Calculated properties

Q: What does DD-PBE0 give for ordered In0.375Ga0.625Se (P3m1, #156)?
A: The computed widest gap near the Fermi level is 1.327 eV and the computed gap between filled and empty levels is 1.327 eV.

Q: What does r2SCAN+D4 give for phosphorus replacing tellurium in Zn3HgS3Te (P3m1, #156) (substitution level 1/4) (remark: doubtful: the moment doesn't fit the electron count, so bands are partly filled on this k-mesh)?
A: The computed widest gap near the Fermi level is 0.245 eV and the computed gap between filled and empty levels is 0.000 eV.

Experiment gives undoped ZnSnO3 (R3c) a band gap of 3.4 eV.
Q: What does LC-ωPBE give for germanium replacing tin in LN-type zinc metastannate (substitution level 1/8)?
A: The computed widest gap near the Fermi level is 8.502 eV and the computed gap between filled and empty levels is 8.502 eV.

Q: What does AK13 give for ordered Mg0.625Cd0.375S (P-4, #81)?
A: The computed widest gap near the Fermi level is 4.350 eV and the computed gap between filled and empty levels is 4.350 eV.

Q: What does HSE06+D3 give for selenium replacing sulfur in CdI2-type silicon disulfide (Se doping level: 2.08%)?
A: The computed widest gap near the Fermi level is 2.160 eV and the computed gap between filled and empty levels is 2.160 eV.

Q: What does hybrid DFT (HSE06) give for AlGaB2P4 (Pm, #6)?
A: The computed widest gap near the Fermi level is 1.225 eV and the computed gap between filled and empty levels is 1.225 eV.

Task: estimate the GW (G0W0@r2SCAN) result for a neutral vacancy on the oxygen sublattice (4-fold site) in PdCaO3 (Cmcm, #63) (30-site supercell).
Answer: computed widest gap near the Fermi level 0.554 eV and computed gap between filled and empty levels 0.554 eV

Q: What does hybrid DFT (HSE06) give for Sb substituting for Pb in Mg2PbMnO6 (R3) (1 in 4) (remark: doubtful: the run may have ended in a false, metastable or unconverged electronic or spin state)?
A: The computed widest gap near the Fermi level is 1.694 eV and the largest spin moment on one atom is 3.301 μB.

When CuGeO3 (Pmma) is measured, the optical gap is 3.5 eV (roughly, at an unstated temperature, from the absorption edge).
Q: What does r2SCAN+D3(BJ) give for orthorhombic copper germanate (Pmma, #51) (remark: not the ground state)?
A: The computed widest gap near the Fermi level is 1.006 eV and the computed gap between filled and empty levels is 1.006 eV.

Q: What does HSE12s give for Ni substituting for Cu in AuCuGa2O4 (P-6m2) (1 in 4)?
A: The computed widest gap near the Fermi level is 1.652 eV, the computed gap between filled and empty levels is 1.652 eV, the net spin moment of the cell is 1 μB and the largest spin moment on one atom is 0.849 μB.

Q: What does PBEsol+D3(BJ) give for a neutral H interstitial in Rb2NaAlH6 (Fm-3m) (40-atom cell)?
A: The computed widest gap near the Fermi level is 1.369 eV and the computed gap between filled and empty levels is 0.000 eV.

Task: estimate the DD-r2SCANH result for a neutral vacancy on the gallium sublattice (site 4 of 6) in Al2Ga6NP7 (Pm, #6) (32-site supercell) (remark: doubtful: the moment doesn't fit the electron count, so bands are partly filled on this k-mesh).
Answer: computed widest gap near the Fermi level 0.559 eV, computed gap between filled and empty levels 0.000 eV, net spin moment of the cell 2 μB and largest spin moment on one atom 0.712 μB